When Bi2MnFeO6 (space group P1) is calculated with r²SCAN+U, the largest atom-resolved magnetic moment is 3.89 μB, the saturation magnetization is 0.09 T and the ferromagnetic stabilization energy relative to the lowest competing magnetic order is -61 meV per magnetic atom.
We ran DFT (r2SCAN) on Eu3GaO6 (space group Cmc21) and found that its E_f is -2.91 eV per atom.
When ScMg2Si2 (space group P4/mmm) is calculated with DFT (r2SCAN), the cell volume per atom is 19.0 Å³/atom.
We ran DFT (r2SCAN) on cubic Au1 Pt3 (space group Pm3̄m, cubic) and found that its net magnetization is 0.00 μB/atom.
When monoclinic Au1 Mn2 Na3 O6 (space group C2/m, monoclinic) is calculated with r²SCAN+U+rVV10, the calculated smallest direct gap is 2.26 eV.
We ran r²SCAN+D3 on orthorhombic Au1 I1 Te2 (space group Pmma, orthorhombic) and found that its cell volume per atom is 31.0 Å³/atom. When it is measured, the volume is 30.24 Å³/atom (diffraction).
We ran DFT-PBE on orthorhombic Ca1 Cl2 (space group Pnma, orthorhombic) and found that its E_f is -2.44 eV per atom. In the lab, Ca1 Cl2 (hydrophilite, Pnnm) shows a formation enthalpy of -795.8 kJ/mol (298.15 K).
When NaPrMn2O6 (space group Pmn21) is calculated with DFT (r2SCAN) (remark: 4f moments left out), the net magnetization is 0.00 μB/atom.
When HfNiGe (space group Pnma) is calculated with DFT-PBE, the cell volume per atom is 15.5 Å³/atom.
We ran DFT (r2SCAN) on orthorhombic In4 Sc1 (space group Cmmm, orthorhombic) and found that its net magnetization is 0.00 μB/atom.
When orthorhombic Cl2 O1 S1 (space group Pnma, orthorhombic) is calculated with r²SCAN+D4, the density is 2.09 g/cc and the decomposition energy (negative if stable) is -45 meV per atom.
When rhombohedral Eu2 In1 N1 (space group R3̄m, rhombohedral) is calculated with DFT (r2SCAN), the largest atom-resolved magnetic moment is 6.57 μB, the saturation magnetization is 1.72 T, the unsigned degree of spin polarisation at EF is 80 % and the ferromagnetic stabilization energy relative to the lowest competing magnetic order is 8 meV per magnetic atom.
We ran DFT (r2SCAN) on tetragonal Co1 Cu1 F6 Li1 (space group P4₂nm, tetragonal) and found that its net magnetization is 0.00 μB/atom.
We ran r²SCAN+D4 on hexagonal Mo1 Te6 W2 (space group P6̄2m, hexagonal) and found that its density is 7.95 g/cc and its decomposition energy (negative if stable) is 49 meV per atom.
We ran DFT-PBE on cubic Ag2 Zn1 Zr1 (space group Fm3̄m, cubic) and found that its G is 24 GPa and its tensile modulus is 68 GPa.
When monoclinic Cr2 F6 Rb1 (space group C2, monoclinic) is calculated with DFT (r2SCAN) (remark: the magnetic order is undecided), the largest atom-resolved magnetic moment is 3.05 μB, the saturation magnetization is 0.00 T and the ferromagnetic stabilization energy relative to the lowest competing magnetic order is -1 meV per magnetic atom.
When Tl2Hg3Se4 (space group P2/c) is calculated with r²SCAN+rVV10, the net magnetization is 0.00 μB/atom.
When trigonal Cr1 Mn1 Te2 (space group P3̄m1, trigonal) is calculated with DFT-PBE, the calculated band-gap energy is 0.00 eV.
When UIrO6 (space group R-3) is calculated with DFT (r2SCAN), the calculated band-gap energy is 0.00 eV.
When triclinic Ca7 Co3 O10 (space group P1, triclinic) is calculated with r²SCAN+U, the cell volume per atom is 12.6 Å³/atom.
We ran DFT (r2SCAN) on triclinic Fe1 Na3 O3 (space group P1̄, triclinic) and found that its density is 2.98 g/cc and its cohesive energy per atom is 3.99 eV per atom.
When tetragonal K1 Mg1 Sb1 (space group P4/nmm, tetragonal) is calculated with HSEsol, the net magnetization is 0.00 μB/atom.
When monoclinic Br2 Cl7 Fe2 Rb3 (space group Cm, monoclinic) is calculated with r²SCAN+U+rVV10, the density is 3.38 g/cc and the decomposition energy (negative if stable) is -22 meV per atom.
We ran r²SCANh on trigonal As1 Hf2 N1 O1 (space group P3m1, trigonal) and found that its cell volume per atom is 14.5 Å³/atom.